Computed values

With PBE, we obtain for B2 TiRu a density of states within about 0.2 eV of the Fermi level of 0.258 states/eV per atom and a mean Fermi velocity of 7.031 10⁵ m/s.
With MACE-MPA-0+D3(BJ) (machine-learned potential), we obtain for Cd2Zn2PbGeO8 [Pmm2] a formation energy of -1.4 eV per atom.
In the lab, AlAs (F-43m) shows a band gap of 2.16 eV. With HSEsol, we obtain for B3 AlAs a theoretical widest gap near the Fermi level of 2.093 eV and a theoretical gap between filled and empty levels of 2.093 eV.
With LDA, we obtain for Si2GeSn [P3m1] a density of states within about 0.4 eV of the Fermi level of 0.094 states/eV per atom.
With vdW-DF2, we obtain for a (0001)-oriented slab of NbSi2 (about 13 Å thick, with tantalum in place of the outermost niobium) a density of states within about 0.2 eV of the Fermi level of 0.684 states/eV per atom.
With LDA, we obtain for rhombohedral BiSbScFeO6 [R3] a formation energy of -2.0 eV per atom.
In the lab, ZnS (phase not stated) shows an ionisation energy of 7.5 eV (photothreshold). Calculations on a (10-10) slab of 6H-ZnS [P63mc] (7.6 Å thick film) with HSE06@PBE yield an ionization potential of 5.9 eV.
Experimentally, Si3N4 (phase not stated) has a mean surface energy of 1.8 J/m² (powder, clean, not oxidised). Calculations on a (0001) slab of beta-Si3N4 (4.4 Å thick film) with PW91 (remark: doubtful: it includes the strain energy of another functional's geometry) yield a surface energy of 2.9 J/m².